Computed values

Q: What does r²SCAN give for hcp In (P63/mmc)?
A: The density of states within about 0.2 eV of the Fermi level is 0.443 states/eV per atom, the mean Fermi velocity is 14.71 10⁵ m/s, the elastic constant C11 is 46.92 GPa, the elastic constant C12 is 42.06 GPa, the elastic constant C13 is 34.72 GPa and the elastic constant C33 is 47.67 GPa.

Task: estimate the EAM (force field) result for Co5Mo (No. 189) (remark: without LO-TO splitting).
Answer: highest zone-center phonon frequency 304 cm-1

Task: estimate the GGA-PBEsol result for CdAsP (No. 156) (remark: without LO-TO splitting).
Answer: highest zone-center phonon frequency 290 cm-1

Q: What does MS-B86bl give for Zr2HfN2 (No. 71)?
A: The density of states within about 0.2 eV of the Fermi level is 0.505 states/eV per atom.

Q: What does MS1 give for NbZr4ScSi4 (No. 83)?
A: The formation energy is -0.79 eV/atom.

Task: estimate the mBEEF result for BeNaP (No. 129).
Answer: computed smallest direct gap 2.247 eV

Q: What does PET-OMat-S (machine-learned potential) give for Sr2AlO3H (I4mm) (at 3 GPa)?
A: The volume is 12.8 Å³/atom.

Task: estimate the LDA+SOC result for MnIrTe (F-43m).
Answer: density of states within about 0.2 eV of the Fermi level 0.461 states/eV per atom, largest spin moment on one atom 3.542 μB and largest orbital moment on one atom, in size 0.088 μB

Q: What does r2SCAN+D3(BJ) give for K2NaH2F (Cm) (+2.4% biaxial strain in the (001) plane, other dimensions held)?
A: The mean electronic relative permittivity is 2.402 and the long-wavelength refractive index (mean over directions) is 1.550.

Q: What does r²SCAN give for WH (No. 194) (-1.5% biaxial strain in the (0001) plane)?
A: The lattice constant a is 2.884 Å, the lattice constant c is 4.785 Å, the density is 17.81 g/cm³, the mean distance to the nearest neighbour is 2.050 Å, the shortest distance from W to its first shell of neighbours is 2.050 Å and the longest distance from W to its first shell of neighbours is 2.050 Å.

Task: estimate the MACE-MPA-0 (machine-learned potential) result for Mg4Au4GaSn3 (P-43m).
Answer: longitudinal speed of sound in a polycrystal 3.405 km/s, transverse speed of sound in a polycrystal 1.671 km/s and elastic Debye temperature 198.1 K

Task: estimate the r²SCAN result for CdZn3TeSe3 (Pm) (remark: doubtful).
Answer: hole mass (harmonic mean over directions) 0.271 m_e

Q: What does r²SCAN give for Bi2Te2O7 (No. 12) (-1% uniaxial strain along [100])?
A: The longest distance from Te to its first shell of neighbours is 2.214 Å and the mean transverse strain is 0.554 %.

Q: What does GGA-PBEsol give for Mg2SrS3 (No. 164)?
A: The elastic Debye temperature is 436.2 K.

Task: estimate the MACE-MPA-0 (machine-learned potential) result for Ca2SrBaP2O (No. 107) (-1% uniaxial strain along [001]).
Answer: volume 24.8 Å³/atom

Q: What does GGA-PBEsol give for chalcopyrite TlAgSe2 (No. 122) (-0.75% biaxial strain in the (100) plane) (remark: without LO-TO splitting)?
A: The highest zone-center phonon frequency is 178 cm-1.

Task: estimate the GGA-PBEsol result for SrLa2Se2F4 (I4/mmm).
Answer: elastic Debye temperature 338.6 K

Q: What does r2SCAN-L give for BiZnBaH (No. 156)?
A: The hole mass (harmonic mean over directions) is 0.086 m_e.

Task: estimate the rigid-ion Morse (force field) result for Sr2BaSiO5 (No. 69) (remark: doubtful: the cell and its end members may not have kept one structure).
Answer: energy of mixing from Ba3SiO5 and Sr3SiO5 in the I4/mcm structure 35.56 meV/atom

Task: estimate the HSE result for ordered ScZr0.5Ti0.5Ag4 (No. 139).
Answer: net magnetic moment 0.10 μB/atom

Q: What does r²SCAN give for hexagonal close-packed Mg (-3.6% uniaxial strain along [11-20]) (remark: doubtful)?
A: The energy relative to the unstrained cell is 5.713 meV/atom.

Task: estimate the AM05 result for Zn3Pd2NiRh3Al3 (No. 44) (remark: doubtful: it includes the strain energy of another functional's geometry).
Answer: energy of mixing from AlRhPdZn and AlRhNiZn in the F-43m structure 1.731 meV/atom

Task: estimate the PET-OMAD-S (machine-learned potential) result for InCuY2 (No. 225).
Answer: shear modulus (Hill average) 25.77 GPa, Young's modulus (Hill average) 68.16 GPa, elastic constant C11 86.94 GPa, elastic constant C12 52.51 GPa, elastic constant C44 33.77 GPa and Poisson's ratio (Hill average) 0.323

Task: estimate the r2SCAN+D3(BJ)-ATM result for AgCd2AlTe4 (I-42m) (remark: doubtful: it includes the strain energy of another functional's geometry).
Answer: formation energy -0.47 eV/atom

Task: estimate the r²SCAN result for magnetite (Fe3O4) (Fd-3m) (-1.5% uniaxial strain along [001]).
Answer: density 5.114 g/cm³, mean distance to the nearest neighbour 1.957 Å, shortest distance from Fe to its first shell of neighbours 1.920 Å, longest distance from Fe to its first shell of neighbours 2.064 Å and mean transverse strain 0.596 %
As measured, unstrained Fe3O4 (Fd-3m) has a density of 5.18 g/cm³ (298 K).

Task: estimate the HISS result for CrMoV2 (No. 225) (-0.75% uniaxial strain along [110]).
Answer: volume 13.0 Å³/atom

Q: What does HISS give for ordered CuIn0.5Al0.5Se2 (No. 82)?
A: The highest zone-centre vibration of the computed cell is 359.4 cm⁻¹.

Task: estimate the r²SCAN result for GaIn2Ir3Hf3Mg3 (No. 44).
Answer: formation energy -0.55 eV/atom

Q: What does MACE-MPA-0 (machine-learned potential) give for Cu3Pd2 (No. 12)?
A: The bulk modulus is 143 GPa.

Task: estimate the PET-MAD-S 1.6 (machine-learned potential) result for In2CdSe2Te2 (No. 5).
Answer: elastic Debye temperature 166.7 K

Task: estimate the LDA result for Pt2Ta (No. 63) (+3% shear strain between [001] and [100]).
Answer: density of states within about 0.2 eV of the Fermi level 0.413 states/eV per atom

Task: estimate the r2SCAN+rVV10 result for BN (No. 187) (+0.5% uniaxial strain along [0001]) (remark: without LO-TO splitting).
Answer: highest zone-center phonon frequency 1375 cm-1
In the lab, unstrained BN (hexagonal, P63/mmc) shows a highest zone-centre phonon of 1370 cm⁻¹ (Lorentz oscillator parameters from literature infrared data).